Computed values

GW (G₀W₀@PBE) gives LiHF₂ (#166) a theoretical E_gap of 12.4 eV.
HSE06@PBE gives K₄SnO₄ (#2) a theoretical E_gap of 4.1 eV.
In the lab, unstrained BaZrO3 (cubic perovskite, Pm-3m) shows a band gap of 4.8 eV (powder, UV-visible spectroscopy). HSE06@PBE predicts that cubic BaZrO₃ (#221) (-0.8% uniaxial strain along [110]) has a theoretical E_gap of 5.0 eV.
HSE06 hybrid DFT predicts that AlB4N5 (R3m) has a theoretical E_gap of 4.2 eV.
DFT-LDA gives YSc₂In₂N₅ (#166) (R-3m order with 0% unlike pairs) a theoretical E_gap of 0.6 eV.
HSE06@PBE gives Cd₂SSe (#8) a theoretical E_gap of 1.7 eV.
PBE0@PBE gives W4Se7Te (P3m1) a theoretical E_gap of 1.7 eV.
MS2 predicts that TaW₄N₅ (#187) has a theoretical E_gap of 0.0 eV.
DFT (PBEsol) predicts that InGaAl2N4 (P-42m) has a theoretical E_gap of 2.0 eV.
DFT-LDA gives VZrTi2N4 (C2/m) a theoretical E_gap of 0.0 eV.
DFT (PBEsol) predicts that Hf₂CrCN₂ (#139) (remark: not the ground state) has a theoretical E_gap of 0.0 eV.
r²SCAN+D3(BJ) gives SrSnO2 (P4mm) a theoretical E_gap of 1.5 eV.
PBE+D3(BJ) predicts that HfVPtTe₆ (#156) (-0.75% biaxial strain in the (0001) plane) has a theoretical E_gap of 0.0 eV.
DFT (PBE) predicts that SnSi3CGe3 (Cm) (+2.4% uniaxial strain along [001]) has a theoretical E_gap of 0.0 eV.
Experiment gives (In0.25Ga0.75)2O3 (alloy) a band gap of 4.55 eV (film). HSE06@PBE gives InGa₃O₆ (#8) a theoretical E_gap of 3.3 eV.
HSE06@PBE predicts that AuBiCl4 (Cmmm) has a theoretical E_gap of 1.9 eV.
Experimentally, unstrained Si3N4 (amorphous) has a band gap of 5.0 eV (298 K). DFT (PBEsol) gives beta-Si3N4 (P63/m) (-0.5% biaxial strain in the (10-10) plane) a theoretical E_gap of 4.2 eV.
GW (G₀W₀@PBE) predicts that Na4Br3Cl (Pm-3m) (+2% biaxial strain in the (001) plane) has a theoretical E_gap of 6.9 eV.
DFT (PBE) predicts that ZnLa₂P₂Te (#187) has a theoretical E_gap of 1.2 eV.
HSE06 hybrid DFT predicts that Bi2Sb4Te9 (P-3m1) (-4.5% biaxial strain in the (0001) plane, other dimensions held) has a theoretical E_gap of 0.0 eV.
PBEsol+D3(BJ) gives dolomite (CaMgC₂O₆) a theoretical E_gap of 5.1 eV.
As measured, unstrained BaZr0.5Sn0.5O3 (alloy, Pm-3m) has a band gap of 4.2 eV (UV-vis diffuse reflectance at room temperature). HSE06@PBE gives Ba₂ZrSnO₆ (#225) (+3.6% shear strain between [001] and [110]) a theoretical E_gap of 6.0 eV.
DFT (PBEsol) predicts that a sheet of GeBiSbTe4 has a theoretical E_gap of 0.3 eV.
DFT (PBEsol) gives a sheet of SrSnF2I2 (on the lattice of CaSnF2I2) a theoretical E_gap of 2.3 eV.
DFT (PBEsol) predicts that NaCd13 (Fm-3c) has a theoretical E_gap of 0.0 eV.
DFT-LDA gives Li₂BiSbS₄ (#51) (at 1.5 GPa) a theoretical E_gap of 0.0 eV.
WC gives MnFe (#123) (+0.8% uniaxial strain along [001]) (remark: doubtful) a theoretical E_gap of 0.0 eV.
DFT (PBE) predicts that an atomically thin sheet of Hg₃Ga₃Se₂STe₃ has a theoretical E_gap of 0.0 eV.
In the lab, unstrained CdIn2Se4 (P-42m) shows a band gap of 1.55 eV (photocurrent spectral response in a photoelectrochemical cell). revTPSS gives CdIn2Se4 (P-42m) (-3.6% uniaxial strain along [100]) a theoretical E_gap of 1.1 eV.
When unstrained BP (F-43m) is measured, the band gap is 2.0 eV (298 K). DFT (PBEsol) predicts that zinc-blende BP (#216) (+1.5% biaxial strain in the (001) plane) has a theoretical E_gap of 0.9 eV.
HSE06@PBE gives Pb₂AlNbO₆ (#123) (+1% uniaxial strain along [110]) a theoretical E_gap of 2.4 eV.
In the lab, LiCl (Fm-3m) at ambient pressure shows a band gap of 9.33 eV. DFT-LDA gives rock-salt LiCl (#225) (at 4.5 GPa) a theoretical E_gap of 6.6 eV.